At the PBEsol level, Ni2TlS2 (100) (space group I4/mmm) (t_film = 3.7 Å) shows a WF of 4.69 eV.
According to r2SCAN, Zr3SnSi4S2O14 (space group Pm) has an average distance from Zr to its 7 nearest neighbors of 2.230 Å and an average distance from Sn to its 7 nearest neighbors of 2.244 Å.
At the r2SCAN level, W_Ti in Nb2TiMoN4 (space group P-3m1) (site fraction 1/4) shows an electronic DOS in a window of about ±0.4 eV centered on the Fermi energy of 0.392 states/eV per atom.
At the LDA level, TiPd2Te4Se2 (space group P3m1) shows an electronic DOS in a window of about ±0.2 eV centered on the Fermi energy of 0.527 states/eV per atom.
According to SevenNet-l3i5 (machine-learned potential), Sn2Pb3Si3 (space group Pm) has a VRH shear modulus G of 10.98 GPa, a Hill-averaged Young's modulus of 30.17 GPa, a highest Gamma-point phonon wavenumber of the calculated cell of 405.3 cm-1 and an energy of mixing ΔE_mix (reference states: SnSi3 and SnPb3, both in space group R3m) of 172.4 meV atom⁻¹.
At the PBEsol+D3 level, a sheet of SbAsO4 shows an ionisation energy of 6.64 eV.
At the PBE level, monoclinic LiYO2 (010) (space group P21/c) (t_film = 15.2 Å) (remark: doubtful: it includes the strain energy of another functional's geometry) shows a surface formation energy of 1.35 J/m^2.
According to PBE, the (001) surface of Mg2ZnO3 (space group Immm) (13.6 Å film) has a conduction band minimum below the vacuum level of 2.94 eV.
At the PBE level, the (010) surface of CoCuSi2 (space group Pmn21) (10.4 Å film) shows a WF of 4.69 eV.
According to MACE-MPA-0 (machine-learned potential), SnSiO4 (space group Immm) has a highest Gamma-point phonon wavenumber of the calculated cell of 860.0 cm-1.
At the PET-OMat-S (machine-learned potential) level, a neutral I-on-Ge antisite in GeBrI (space group P3m1) (27-atom cell, from the pure elements) (remark: doubtful: it includes the strain energy of another functional's geometry) shows a defect formation enthalpy ΔH_f of 2.65 eV.
At the r2SCAN level, Ni_Cu (q = 0) in Ni2CuAl3 (space group P4mm) (24-atom supercell, elemental reference states) (remark: doubtful: it includes the strain energy of another functional's geometry) shows a defect formation enthalpy ΔH_f of -0.30 eV.
According to revPBE, a sheet of HfSnSe4 (space group P2/m) (thickness of 3 layers) has an electronic DOS in a window of about ±0.2 eV centered on the Fermi energy of 0.219 states/eV per atom.
Measurements on MnBi (P63/mmc) find an ordered moment of 3.9 μB (for Mn, at 5 K, by neutron diffraction, on a single crystal). According to r2SCAN, MnBi (space group P63/mmc) has an electronic DOS in a window of about ±0.4 eV centered on the Fermi energy of 0.367 states/eV per atom, a spin polarization ratio near the Fermi energy of 16.88 % and a largest atomic spin magnetic moment of 4.047 μ_B.
At the LDA level, Sr_Bi (q = 0) in Sr4Bi3 (space group I-43d) (28 atoms/cell) shows an average outward breathing displacement of the defect's nearest neighbours of 0.349 Å and a largest atomic shift in the host crystal of 0.376 Å.
According to SevenNet-0 (machine-learned potential), L11 NiCu (10-10) (t_film = 4.2 Å) has a surface formation energy of 1.73 J/m^2.
At the r2SCAN level, a (11-20) film of WC (about 9 Å thick, with P for the outermost C) shows an electronic DOS in a window of about ±0.2 eV centered on the Fermi energy of 0.518 states/eV per atom.
At the r2SCAN level, N_O (site 4 of 4) in LuScSi2O7 (space group C2) (site fraction 1/21) shows a cell parameter a of 6.631 Å, a lattice parameter b of 8.686 Å, a c of 4.714 Å, an average distance from the dopant atom to the nearest neighboring atom of 1.704 Å and an atomic volume change ΔΩ/Ω_0 of 0.887 %.
At the PBE level, a sheet of Al3GaSe2S2 shows a mean nearest-neighbour distance of 2.396 Å, a distance between the outermost atomic planes of 4.821 Å, a cell parameter a of 3.694 Å, a lattice parameter b of 6.399 Å, an average distance from Al to its 4 nearest neighbors of 2.453 Å and an average distance from Ga to its 4 nearest neighbors of 2.442 Å.
According to r2SCAN, MoSTe (space group R3m) has a calculated minimum direct band gap of 1.590 eV.
At the SevenNet-l3i5 (machine-learned potential) level, LiSiTaO5 (space group C2/c) shows a heat of formation of -2.75 eV atom⁻¹.
According to LDA, TiAsTe (100) (space group Immm) (t_film = 3.5 Å) has a WF of 4.63 eV.
At the PBEsol level, the (11-20) surface of Zn5S4Se (space group R3m) (5.7 Å film) shows a conduction band minimum below the vacuum level of 3.51 eV.
According to PBEsol, In3PAsSb (11-20) (space group P3m1) (t_film = 6.5 Å) has a calculated band gap of 0.36 eV.
At the r2SCAN level, Pt substituting for Cu in BiCuSeO (space group P4/nmm) (1 in 8) shows a cell parameter a of 3.956 Å, a c of 9.111 Å, a mean distance between the dopant and its 8 nearest neighbours of 2.835 Å and an atomic volume change ΔΩ/Ω_0 of 2.725 %.
According to LDA, Sc2GaN3 (001) (space group I4/mmm) (t_film = 13.2 Å) (remark: doubtful: it includes the strain energy of another functional's geometry) has a surface formation energy of 1.26 J/m^2.
According to rSCAN, MoNi (space group P4/mmm) has a calculated band gap of 0.00 eV.
In experiments on SiO2 (P42/mnm), the optical gap is 8.75 eV (single crystal, 290 K, optical absorption threshold). At the HSE06 level, α-quartz SiO2 shows a calculated minimum direct band gap of 7.876 eV.
According to PBEsol, Pd_Ru in RuNiSi2 (space group P4/mmm) (site fraction 1/8) has an energy of substitution of 1.14 eV.
According to r2SCAN, As substituting for S in Cd3SeS2 (space group Imm2) (1 in 10) has a cell parameter a of 4.243 Å, a lattice parameter b of 12.63 Å, a c of 5.971 Å, a mean distance between the dopant and its 4 nearest neighbours of 2.589 Å and an atomic volume change ΔΩ/Ω_0 of 0.689 %.
Measurements on MgZnO2 (alloy, P63mc) find a band gap of 4.5 eV (film). At the HSE06@PBE level, MgZnO2 (110) (space group P4/mmm) (t_film = 6.3 Å) shows a calculated minimum direct band gap of 4.433 eV.
According to PBEsol, Mg3Sc (space group Pm-3m) has an electronic DOS in a window of about ±0.2 eV centered on the Fermi energy of 0.902 states/eV per atom and a mean magnitude of the group velocity on the Fermi surface of 4.342 10⁵ m/s.